According to r²SCAN+D3(BJ)-ATM, B6Sb5P in P31m (shear strain of +4.5% between the [11-20] and [0001] directions) has a theoretical smallest direct gap of 1.193 eV.
At the r²SCAN+D3(BJ) level, gallium monosulfide (GaS) in R-3m (ε_[11-20] = -2%, uniaxial) shows a volume of 21.2 Å³/atom. In experiments on unstrained GaS (P63/mmc), the volume is 21.57 Å³/atom (diffraction).
According to HSE06, Nb2CrMo3 in R-3m has a theoretical band gap of 0.00 eV.
According to HSE06, Ba2Sr4Ni2SO7 in P-1 has an electron effective mass of 1.32 m_e.
At the r2SCAN level, Sr3Sc2O6 in I4/mmm (+2.4% equibiaxial strain in (001)) (remark: doubtful: two programs disagree under PBEsol) shows an energy relative to the unstrained cell of 12.50 meV/atom.
At the LDA level, magnesium boronitride (Mg3BN3) in P4/mmm shows an elastic constant C33 of 288.8 GPa, an elastic constant C44 of 20.61 GPa, a Poisson's ratio (Hill average) of 0.317, a longitudinal speed of sound in a polycrystal of 8.358 km/s, a transverse speed of sound in a polycrystal of 4.323 km/s and an elastic Debye temperature of 661.6 K.
According to PBEsol, Ba2LuZrO6 in C2/m has a mean distance from the Lu site to its 6 nearest neighbours of 2.168 Å.
According to HSE06, aluminum orthoniobate (AlNbO4) in I-4m2 (relaxed from the Imm2 structure) has a theoretical smallest direct gap of 3.246 eV and an energy relative to the I-4m2 structure of 0.00 meV/atom.
According to r²SCAN+D3(BJ), 1T-hafnium(IV) selenide has a theoretical smallest direct gap of 1.788 eV. Measurements on it find a smallest direct gap of 2.02 eV (1T, reflectivity).
According to r2SCAN, GeSb2S4 in R-3m has a theoretical smallest direct gap of 0.613 eV.
According to r²SCAN+SOC, ScCoIr2B2 in Cccm (-1% equibiaxial strain in (010)) has a volume of 11.9 Å³/atom.
At the r2SCAN level, AlBP2 in Pmn21 (ε_[100] = +0.75%, uniaxial) shows a lowest optical phonon at the zone centre (negative if imaginary) of 112.4 cm⁻¹, a mean lattice thermal conductivity at 300 K of 66.01 W/(m K) and a mean lattice thermal conductivity at 300 K with a single isotope of each element of 66.85 W/(m K).
At the PBEsol level, calcium pyrovanadate (Ca2V2O7) in C2/m shows a volume of 14.6 Å³/atom.
According to PET-MAD-S 1.6 (machine-learned potential), Sc2TeS in P63/mmc has a volume of 21.1 Å³/atom.
According to r2SCAN, LiRh2Ga in Fm-3m (remark: without LO-TO splitting) has a highest zone-center phonon of 442 cm-1.
At the PBEsol level, InGa4Sb3Te3 in Pmm2 shows a volume of 31.2 Å³/atom.